Simulation summary

GaLiSi [P6₃/mmc] was studied in HSE06 hybrid DFT, where its calculated lowest direct bandgap equals 0.959 eV. PdYLiSi [F4̄3m] was studied in DFT-LDA, where its calculated VBM–CBM gap equals 0.66 eV. Bi4O7 [P-1] (-3% biaxial strain in the (100) plane) was studied in DFT (PBEsol), where its frequency of the lowest Γ-point optical mode (negative values denote imaginary frequencies) equals 53.24 cm-1. Mg5S4Te [I-4m2] (-1% biaxial strain in the (001) plane) was studied in HSE06 hybrid DFT, where its calculated lowest direct bandgap equals 2.797 eV. Within r2SCAN meta-GGA, GaZnLa [Imm2] is found to have an electronic DOS in a window of about ±0.4 eV centered on the Fermi energy of 0.513 states/eV per atom and a highest Γ-point phonon frequency of the simulation cell of 186.9 cm-1. Cs3Bi3Te2SSe3 [Cm] was studied in HSE06 hybrid DFT, where its frequency of the lowest Γ-point optical mode (negative values denote imaginary frequencies) equals 26.53 cm-1. Within DFT (PBEsol), AuCa₂N [R3̄m] (remark: without LO-TO splitting) is found to have an ω_max(Γ) of 408 cm-1. GaIn₆P₄As₃ [R3m] was studied in PET-OMat-S (machine-learned potential) (remark: without LO-TO splitting), where its ω_max(Γ) equals 311 cm-1. Within DFT (PBEsol), NiCoZrSi₂ [I4̄m2] (uniaxial [001] strain of -2%) is found to have an electronic DOS in a window of about ±0.2 eV centered on the Fermi energy of 0.668 states/eV per atom, a spin polarization P close to the Fermi level of 3.75 %, a maximum site-projected spin moment of 0.442 Bohr magnetons, an E(ε) − E(0) of 3.166 meV atom⁻¹ and a uniaxial stress σ (positive in tension) of -4.023 GPa. Within TPSS, WInO4 [Cmmm] (+1% biaxial strain in the (001) plane) is found to have a cell volume per atom of 12.5 Å3/atom. magnesium molybdate [P2₁/c] was studied in DFT (PBEsol), where its frequency of the lowest Γ-point optical mode (negative values denote imaginary frequencies) equals 14.30 cm-1, its average high-frequency dielectric constant equals 2.055 and its n_avg (long-wavelength limit, mean over directions) equals 1.434. As measured, MgMoO4 (C2/m) has a refractive index of 1.82 (powder, at 589 nm, least principal value, grain immersion in white light). Within PET-OMAD-S (machine-learned potential), body-centered cubic lithium (uniaxial [001] strain of +2.4%) is found to have a cell volume per atom of 20.2 Å3/atom. In the lab, unstrained Li (Im-3m) shows a volume of 21.63 Å³/atom (293 K, diffraction).